DFT results

Calculations on a Te atom occupying a Cl lattice site (Te_{Cl}) (7-fold site) in LiCs2Cl3 [P2_1/m] (1 in 12) with LDA yield a net spin magnetisation per cell of 1 μ_B and a largest local magnetic moment (spin contribution) of 0.348 μ_B.
Calculations on the (11-20) surface of MgZnSe2 [P3m1] (6.1 Å film) with LDA yield a computed smallest direct gap of 2.380 eV.
Calculations on NbTaN2 [C2] with GGA-PBE yield a volume per atom of 12 Å³/atom.
Calculations on Co9MoNbTa [R3m] with GGA-PBEsol yield a crystal density of 10.97 g cm⁻³, a mean NN distance of 2.448 Å, an a of 5.066 Å, a c-axis lattice parameter of 18.39 Å, an average distance from Ta to its 12 nearest neighbors of 2.546 Å and an average distance from Nb to its 12 nearest neighbors of 2.542 Å.
With WC, we obtain for SrZrO2 [R3m] (remark: doubtful: it includes the strain energy of another functional's geometry) a formation energy per atom of -2.5 eV atom⁻¹.
With PW91, we obtain for a neutral Cu interstitial in ZnGeCSe [I212121] (32-atom cell, from the pure elements) (remark: doubtful: it includes the strain energy of another functional's geometry) a formation enthalpy of 2.1 eV.
With LDA, we obtain for S substituting for N in ReNCl4 [I4] (1 in 4) a net spin magnetisation per cell of 0.930 μ_B and a largest local magnetic moment (spin contribution) of 0.259 μ_B.
With rev-vdW-DF2, we obtain for neutral antisite Sn on the Pt sublattice (Sn_{Pt}) in Pt2SnSe6 [P-3m1] (36-atom cell, from the pure elements) a formation enthalpy of 0.0 eV.
Calculations on a (100)-oriented slab of TiHfGeSi3 (about 9 Å thick (on the ordered crystal's own axes), with Pt for the outermost Ge) with GGA-PBE yield a density of states N(E) averaged over approximately E_F ± 0.2 eV of 0.557 states/eV per atom.
With r²SCAN, we obtain for a C atom occupying a N lattice site (C_{N}) (next to 2 Ti and 4 Zr) in Ti4Zr4N5 [P-4m2] (10% C) an a of 4.432 Å, a c-axis lattice parameter of 9.039 Å, a ⟨d⟩ from the doped site to its 6 NNs of 2.219 Å and a relative change in volume per atom of 0.678 %.
Calculations on chalcopyrite copper indium selenide [I-42d] with PET-OMAD-S (machine-learned potential) yield a volume per atom of 24 Å³/atom. In experiments on it, the volume is 24.26 Å³/atom (diffraction).
With optB86b-vdW, we obtain for a neutral vacancy on the Hf sublattice (V_{Hf}) in ε-hafnium(II) hydride (48-atom cell, H-rich) (remark: doubtful: it includes the strain energy of another functional's geometry) a formation enthalpy of 0.2 eV.